| crystal | space group | method | V/N [Å³/atom] | measured |
|---|---|---|---|---|
| tetragonal Ba$_2$Mg$_4$AuGe$_3$ | P-4m2, #115 | DFT (r2SCAN) | 25 | - |
| Nb3Mn | Fm-3m | DFT (r2SCAN) | 17 | - |
| tetragonal Mg$_{12}$ZnIn$_3$ | P4/mmm, #123 | DFT (r2SCAN) | 22 | - |
| rhombohedral FrAtCl$_2$ | R-3m, #166 | r2SCAN+rVV10 | 37 | - |
| tetragonal BaPtIn$_5$ | P4/mmm, #123 | DFT (r2SCAN) | 26 | - |
| tetragonal Sr$_4$La$_2$MgRu$_2$O$_{12}$ | P4/nmm, #129 | DFT (r2SCAN) | 14 | - |
| CoTi(PO4)2 | P-1 | r2SCAN+U | 12 | - |
| PuTcF7 | P21 | DFT (r2SCAN) | 16 | - |
| orthorhombic LiRh$_3$ | Imm2, #44 | DFT (r2SCAN) | 13 | - |
| PbPuO4 | Pbcm | r2SCAN+U | 15 | - |
| rhombohedral Pa$_2$Se$_2$S | R-3m, #166 | r2SCAN+rVV10 | 26 | - |
| monoclinic Rb$_4$GeSiSe$_6$ | Cm, #8 | r2SCAN+rVV10 | 33 | - |
| tetragonal Ba$_{10}$Bi$_4$O$_3$ | I4/mmm, #139 | r2SCAN+rVV10 | 34 | - |
| tetragonal Ag$_2$ZnGeTe$_4$ | I-42m, #121 | r2SCAN+rVV10 | 30 | - |
| monoclinic Sr$_5$Ca$_3$Mn$_6$Fe$_2$O$_{24}$ | Pm, #6 | r2SCAN+U | 11 | - |
| mascagnite (ammonium sulfate) | - | r2SCAN+rVV10 | 8 | volume = 8.27 Å³/atom (298 K, diffraction) |